Computed values

AM05 run on monoclinic Sn5S3Te2 (No. 12) finished: ΔHf = -0.32 eV/atom
hybrid DFT (HSE06) run on tetragonal YAlO2S (No. 99) finished: volume = 14.5 A^3/atom
DFT-PBEsol run on orthorhombic In3GaN3Sb (No. 25) finished: DOS near EF (about ±0.2 eV) = 0.143 states/eV per atom, modulus of rigidity (Hill average) = 35.77 GPa, Young's modulus (Voigt–Reuss–Hill average) = 95.18 GPa, polycrystalline Poisson's ratio ν (Hill average) = 0.330, longitudinal wave speed cL in a polycrystal = 4.546 km s⁻¹, transverse sound velocity vt of the polycrystalline aggregate = 2.288 km s⁻¹
PET-MAD-S 1.6 (machine-learned potential) run on monoclinic K3Sc3Se2STe3 (No. 8) finished: ΔHf = -1.72 eV/atom
HSE06@PBE run on rhombohedral MgZnO2 (No. 160), +1% (0001) biaxial strain finished: theoretical band gap = 3.43 eV; vs measured: MgZnO2 (alloy, P63mc): band gap 4.5 eV (film)
mBEEF run on tetragonal Mg3Sc4Al (No. 123) finished: volume = 22.1 A^3/atom
DFT-PBEsol run on orthorhombic Li3Ti3Ir3Sn2Si (No. 44) finished: K0 = 162 GPa
TPSS run on rhombohedral Ba2Mg3Ag (No. 166) (remark: doubtful: it includes the strain energy of another functional's geometry) finished: ΔHf = -0.09 eV/atom